How well do first-principles methods describe Na2Zn3(SeO3)4 (C2/c)?

Volume: calculated: AM05 14.91 Å³/atom; r2SCAN 14.2 Å³/atom; optB86b-vdW 14.2 Å³/atom; LDA 13.19 Å³/atom; HSE06 14.8 Å³/atom; PBEsol 14.21 Å³/atom; LAK 14.38 Å³/atom; PBE0 14.75 Å³/atom; vdW-DF2 15.42 Å³/atom; B3LYP 15.37 Å³/atom; revPBE+D3 14.25 Å³/atom; PBE 15.33 Å³/atom; r²SCANh 14.14 Å³/atom; rev-vdW-DF2 14.31 Å³/atom | experiment: 14.16 Å³/atom (293 K, diffraction)